Simulation summary

We ran DFT-HSE06 on orthorhombic CaTlNaBr$_4$ (space group No. 74) and found that its theoretical band gap E$_g$ is 4.63 eV. We ran DFT-r2SCAN on orthorhombic SnNi$_5$Lu (space group No. 62) and found that its theoretical band gap E$_g$ is 0.00 eV. When tetragonal OsNaCsO$_4$ (space group No. 82) is calculated with DFT-HSE06, the theoretical band gap E$_g$ is 2.56 eV. We ran DFT-HSE06 on TcO3F (space group P21/c) and found that its theoretical band gap E$_g$ is 3.88 eV. When Ba6PuO8 (space group Fm-3m) is calculated with DFT-HSE06, the theoretical band gap E$_g$ is 3.22 eV. When monoclinic Np$_2$InCl$_8$ (space group No. 12) is calculated with DFT-HSE06, the theoretical band gap E$_g$ is 0.17 eV. Measurements on EuKGeS4 (P21) find a band gap of 1.71 eV (monoclinic). When monoclinic EuKGeS$_4$ (space group No. 4) is calculated with DFT-HSE06, the theoretical band gap E$_g$ is 0.78 eV. We ran DFT-HSE06 on tetragonal SnZn$_2$Pt$_9$ (space group No. 123) and found that its theoretical band gap E$_g$ is 0.00 eV. We ran DFT-HSE06 on monoclinic SnZr$_2$Ca$_3$N$_6$ (space group No. 12) and found that its theoretical band gap E$_g$ is 2.05 eV. We ran DFT-HSE06 on monoclinic CuPbCsS$_2$ (space group No. 13) and found that its theoretical band gap E$_g$ is 1.66 eV. When orthorhombic K$_2$SiN$_2$ (space group No. 72) is calculated with DFT-HSE06, the theoretical band gap E$_g$ is 3.22 eV. We ran DFT-HSE06 on RbLi6TaO6 (space group R-3m) and found that its theoretical band gap E$_g$ is 6.12 eV. When EuCo3O6 (space group C2/m) is calculated with DFT-HSE06, the theoretical band gap E$_g$ is 2.13 eV. We ran DFT-HSE06 on monoclinic ZrNaCs$_2$I$_6$ (space group No. 12) and found that its theoretical band gap E$_g$ is 1.24 eV. When hexagonal BiCaKF$_6$ (space group No. 174) is calculated with DFT-HSE06, the theoretical band gap E$_g$ is 6.96 eV. We ran DFT-HSE06 on monoclinic InB$_3$O$_6$ (space group No. 5) and found that its theoretical band gap E$_g$ is 5.27 eV. Measurements on NbGdO4 (monoclinic fergusonite, C2/c) find a band gap of 4.93 eV (powder, UV-vis diffuse reflectance). When scheelite NbGdO$_4$ is calculated with DFT-HSE06, the theoretical band gap E$_g$ is 5.54 eV. We ran DFT-r2SCAN on RbPdH2 (space group Cmcm) and found that its theoretical band gap E$_g$ is 0.00 eV. We ran DFT-HSE06 on monoclinic SnBiBS$_4$ (space group No. 4) and found that its theoretical band gap E$_g$ is 2.05 eV. We ran DFT-HSE06 on tetragonal SnHg$_2$Rb$_2$I$_4$ (space group No. 139) and found that its theoretical band gap E$_g$ is 0.00 eV. We ran DFT-HSE06 on YbCu2Mo3O12 (space group P21/m) and found that its theoretical band gap E$_g$ is 0.57 eV. We ran DFT-HSE06 on Na3AgHf2Se6 (space group C2/m) and found that its theoretical band gap E$_g$ is 2.04 eV. We ran DFT-r2SCAN on tetragonal PdRh$_4$Fe$_5$ (space group No. 123) and found that its theoretical band gap E$_g$ is 0.00 eV. We ran GW (G0W0 from r2SCAN) on rhombohedral ScSbSe$_3$ (space group No. 160) and found that its theoretical band gap E$_g$ is 1.31 eV. We ran DFT-r2SCAN on CsAlAs2O7 (space group P-1) and found that its theoretical band gap E$_g$ is 4.20 eV. When orthorhombic ThCeCsTe$_6$ (space group No. 38) is calculated with DFT-HSE06, the theoretical band gap E$_g$ is 0.00 eV. We ran GW (G0W0 from r2SCAN) on monoclinic NiMg$_4$O$_5$ (space group No. 12) and found that its theoretical band gap E$_g$ is 5.76 eV. When monoclinic Mo$_4$Y$_2$BaO$_{16}$ (space group No. 15) is calculated with DFT-r2SCAN, the theoretical band gap E$_g$ is 3.67 eV. We ran DFT-HSE06 on monoclinic Li$_6$Ge$_2$O$_7$ (space group No. 14) and found that its theoretical band gap E$_g$ is 5.91 eV. We ran DFT-HSE06 on trigonal UScAcO$_6$ (space group No. 163) and found that its theoretical band gap E$_g$ is 3.97 eV. We ran r2SCAN+U on monoclinic PuLaNa$_2$O$_6$ (space group No. 14) and found that its theoretical band gap E$_g$ is 2.25 eV. When monoclinic Mn$_2$AgSe$_4$ (space group No. 10) is calculated with DFT-HSE06, the theoretical band gap E$_g$ is 0.00 eV.